Simulation summary

With DFT-PBEsol, we obtain for RuCuZn2 (space group Pm-3m, cubic) a volume of 12.8 Å³ per atom.

Calculations on Rb2Pb2AsP (space group R3m, rhombohedral) with DFT-HSE06 yield a volume of 34.7 Å³ per atom.

With optPBE-vdW, we obtain for α′-Ag3In a volume of 19.3 Å³ per atom. In the lab, Ag3In (Pm-3m) shows a volume of 17.79 Å³/atom (diffraction).

With DFT-HSE06, we obtain for Ti6RhPd (space group Pm-3, cubic) a volume of 15.7 Å³ per atom.

Calculations on ordered Ge1.5Si0.5C (space group Imm2, orthorhombic) with DFT-r2SCAN yield a volume of 15.5 Å³ per atom.

With DFT-PBEsol, we obtain for CrCo2 (space group Cm, monoclinic) a volume of 10.3 Å³ per atom.

Calculations on BaFeCoP2 (space group I-4m2, tetragonal) with SevenNet-l3i5 (machine-learned potential) yield a volume of 18.0 Å³ per atom.

With SCAN+rVV10, we obtain for Al6N2P3As (space group P3m1, trigonal) (+2% (0001) biaxial strain) a volume of 17.5 Å³ per atom.

With PET-OMat-S (machine-learned potential), we obtain for MgAgZn2Te4 (space group Ama2, orthorhombic) a volume of 31.4 Å³ per atom.

Calculations on Pb4Cd2Se5Te (space group P-3m1, trigonal) with B3LYP yield a volume of 29.7 Å³ per atom.

With DFT-r2SCAN, we obtain for CdGeN2 (cadmium germanium nitride) (space group R-3m, rhombohedral) a volume of 16.4 Å³ per atom.

Calculations on Pb2MgSe3 (space group Immm) with DFT (LDA) yield a volume of 25.2 Å³ per atom.

With DFT-r2SCAN, we obtain for Co2PdGeSi2 (space group P4/mmm) (at 3 GPa) a volume of 12.0 Å³ per atom.

Calculations on Ag4Mg5In (space group P4/mmm, tetragonal) with DFT-r2SCAN yield a volume of 18.9 Å³ per atom.

With DFT-r2SCAN, we obtain for Al3Te4 (space group C2/m, monoclinic) a volume of 26.7 Å³ per atom.

Calculations on Pb5CdSe3Te3 (space group P3m1) (-1.5% biaxial strain in the (11-20) plane) with PET-MAD-S 1.6 (machine-learned potential) yield a volume of 30.7 Å³ per atom.

Calculations on InGaMgO4 (space group R3m, rhombohedral) (-0.8% (0001) biaxial strain) with optB88-vdW yield a volume of 12.1 Å³ per atom.

With TM, we obtain for VMo5Si2 (space group P-4m2, tetragonal) a volume of 14.2 Å³ per atom.

With PBE+U, we obtain for GdFe6Ge6 (space group Cmcm, orthorhombic) a volume of 14.3 Å³ per atom.

With PET-MAD-S 1.6 (machine-learned potential), we obtain for BaSrTi2O6 (BST 50/50) (space group P4mm, tetragonal) (-0.8% (001) biaxial strain) a volume of 12.3 Å³ per atom.

With PET-OMat-S (machine-learned potential), we obtain for LiSe (space group Cmce, orthorhombic) a volume of 19.6 Å³ per atom.

Calculations on ordered Mg0.25Cd0.75Se (space group P21/m, monoclinic) with optPBE-vdW yield a volume of 23.4 Å³ per atom.

Calculations on Au2CdGeS4 (space group Pmn21, orthorhombic) with DFT-PBEsol yield a volume of 22.1 Å³ per atom.

Calculations on ZrNbO4 (space group R-3m, rhombohedral) (uniaxial strain ∥ [0001]: +1%) with PET-MAD-S 1.6 (machine-learned potential) yield a volume of 10.6 Å³ per atom.